First-principles data

Ni2In3Bi (space group Fmm2) / PET-OMat-S (machine-learned potential) / polycrystalline shear modulus in the Voigt-Reuss-Hill approximation 27.66 GPa / isotropic Young's modulus in the Voigt–Reuss–Hill (VRH) scheme 73.61 GPa / ν (Hill average) 0.331 / isotropic aggregate V_P 3.414 km s⁻¹ / polycrystalline shear wave velocity 1.718 km s⁻¹ / Debye temperature Θ_D from the average sound velocity 212.0 K
cubic perovskite lead metastannate / PBEsol / calculated minimum direct energy gap 2.596 eV; vs lab value: PbSnO3 (Fd-3m): band gap = 2.8 eV (powder, UV-vis diffuse reflectance)